According to r²SCAN+rVV10, 1T-MnSe2 has a V/N of 20.8 Å³/atom. In the lab, MnSe2 (Pa-3) shows a volume of 22.02 Å³/atom (diffraction). At the r²SCAN+U level, MnV4O5 (P21/m) shows a V/N of 10.2 Å³/atom. According to DFT (r2SCAN), LuMgPt2 (Fm-3m) has a V/N of 17.9 Å³/atom. At the DFT (r2SCAN) level, Eu2AlSiO6 (C2) shows a V/N of 13.7 Å³/atom. At the r²SCAN+rVV10 level, CsRbTeS2 (Pmn21) shows a V/N of 33.2 Å³/atom. At the r²SCAN+U level, BiNiO3 (Pm) shows a V/N of 11.6 Å³/atom. At the DFT (r2SCAN) level, U3AsN4 (P4/mmm) shows a V/N of 15.3 Å³/atom. At the DFT (r2SCAN) level, Li2MgTiO4 (P4/nmm) shows a V/N of 8.8 Å³/atom.